TiSiC2 [R3m, rhombohedral], -1% uniaxial strain along [0001] by PBE (remark: without LO-TO splitting) => top optical phonon 750 cm-1
HfBiCl, sheet, +3% biaxial strain in its plane by PBE (remark: without LO-TO splitting) => top optical phonon 266 cm-1
CuPt-type In0.5Ga0.5P by GFN1-xTB (tight binding) (remark: without LO-TO splitting) => top optical phonon 344 cm-1; vs observed: In0.5Ga0.5P (alloy, F-43m): highest zone-centre phonon 372 cm⁻¹ (infrared transmission)
IrAl2 [P4/mmm, tetragonal], +1.5% uniaxial strain along [110], other dimensions held by RPBE (remark: without LO-TO splitting) => top optical phonon 354 cm-1
GePbCSn [Pmm2, orthorhombic] by PBE (remark: without LO-TO splitting) => top optical phonon 512 cm-1
tetragonal TiH2, +1.6% biaxial strain in the (001) plane, other dimensions held by PET-OMAD-S (machine-learned potential) (remark: without LO-TO splitting) => top optical phonon 1305 cm-1
ScPtSb [F-43m, cubic], on the lattice of ScNiSb by PBE (remark: without LO-TO splitting) => top optical phonon 276 cm-1
PtCuGa [F-43m, cubic] by MACE-MPA-0 (machine-learned potential) (remark: without LO-TO splitting) => top optical phonon 209 cm-1